hafnium tantalum vanadium carbide HfTaV2C4 (C2/m, #12), +1.5% uniaxial strain parallel to [100] by DFT-r2SCAN -> lattice constant a 10.32 Å, lattice constant b 3.079 Å, lattice constant c 5.347 Å, density 10.12 g/cm³, mean distance to the nearest neighbour 2.142 Å, shortest distance from Hf to its first shell of neighbours 2.247 Å
Hf6NO (P-3, #147), biaxially strained by +2% in the (0001) plane by DFT-HSE06 -> density of states within about 0.4 eV of the Fermi level 0.376 states/eV per atom
ordered Mg0.25Hg0.75Se (Pc, #7), +1% uniaxial strain parallel to [001] by DFT-PBEsol -> energy relative to the unstrained cell 0.326 meV/atom, uniaxial stress, positive in tension 0.392 GPa
Sr2OTe (P4/nmm), at 8 GPa by MGGAC -> onset of strong absorption (10 per μm) 3.707 eV, reflectance at 589 nm 15.13 %, refractive index at 589 nm 2.273, extinction coefficient at 589 nm 0.000, refractive index at 193 nm 2.342, extinction coefficient at 193 nm 1.085
chromium cobalt sulfide CrCo3S4 (P-43m, #215), biaxially strained by -1% in the (001) plane by DFT-r2SCAN -> energy relative to the unstrained cell 1.901 meV/atom, mean in-plane stress, positive in tension -1.641 GPa
Cd4ZnSe3STe (C2, #5), ordered C2 structure with 40% unlike-atom pairs by DFT-r2SCAN -> energy relative to the Imm2 order with 40% unlike pairs -0.357 meV/atom
C6H16ClN (P31c, #159), under 2 GPa by CHGNet 0.3.0+D3(BJ) (machine-learned potential) -> volume 7 Å³/atom [measured: C6H16ClN (P31c) at ambient pressure: volume 8.60 Å³/atom (120 K, diffraction)]
Na2FeC5N6H4O3 (Pnnm) by DFT-r2SCAN -> volume 13 Å³/atom [measured: volume 13.72 Å³/atom (293 K, diffraction)]
strontium hafnium antimonide SrHfSb (I4/mmm, #139) by DFT-r2SCAN -> volume 29 Å³/atom
Zn3PrBi2 (P-3m1), +3.6% biaxial strain in the (0001) plane by SOGGA -> magnetic moment 0.4 μB/atom
Pd3InSn2 intermetallic (P-6m2, #187) by PET-OMat-S (machine-learned potential) (remark: without LO-TO splitting) -> highest zone-center phonon 225 cm-1
Pt8Al intermetallic (I4/mmm, #139), -3% strain along the [001] axis, no transverse cell relaxation by DFT (LDA) -> density of states within about 0.2 eV of the Fermi level 0.846 states/eV per atom, energy relative to the unstrained cell 15.77 meV/atom, uniaxial stress, positive in tension -11.89 GPa
PbHgSe2 (Amm2), at 2 GPa by DFT (LDA) -> volume 23 Å³/atom
LaVNO (P4/mmm, #123) by DFT-HSE06 -> largest spin moment on one atom 2.574 μB
Ca6SnSiNF (F-43m, #216) by DFT-HSE06 -> computed smallest direct gap 0.649 eV
CdO (Fm-3m), -2% biaxial strain in the (001) plane by DFT-PBEsol -> volume 13 Å³/atom [measured: unstrained CdO (Fm-3m): volume 12.94 Å³/atom (diffraction)]
lead(II) selenide (I-43m, #217) by DFT-HSE06 -> computed band gap 2.8 eV [measured: PbSe (NaCl type, Fm-3m): band gap 0.26 eV (at L)]
Sc5PtAg4 (P4/mmm) by PET-OMat-S (machine-learned potential) -> volume 20 Å³/atom
samarium cesium selenide SmCsSe2 (R-3m, #166) by PET-OMat-S (machine-learned potential) -> bulk modulus 33 GPa
indium nickel fluoride InNiF3 (Pm-3m, #221) by DFT-HSE06 -> computed band gap 3.1 eV
Y2Ru3Au intermetallic (R-3m, #166) by DFT-r2SCAN -> volume 18 Å³/atom
Ga3B2SbN3As3 (P31m, #157) by MACE-MPA-0 (machine-learned potential) -> lowest optical phonon at the zone centre (negative if imaginary) 63.47 cm⁻¹
lutetium indium oxide Lu6In2O (Fm-3m, #225) by DFT-r2SCAN -> formation energy -0.9 eV/atom
C16H4Cl4N4 (P-1), at 1.5 GPa by HSE06+D3 -> lattice constant a 5.665 Å, lattice constant b 6.122 Å, lattice constant c 10.01 Å, density 1.973 g/cm³, mean distance to the nearest neighbour 1.312 Å, shortest distance from Cl to its first shell of neighbours 1.700 Å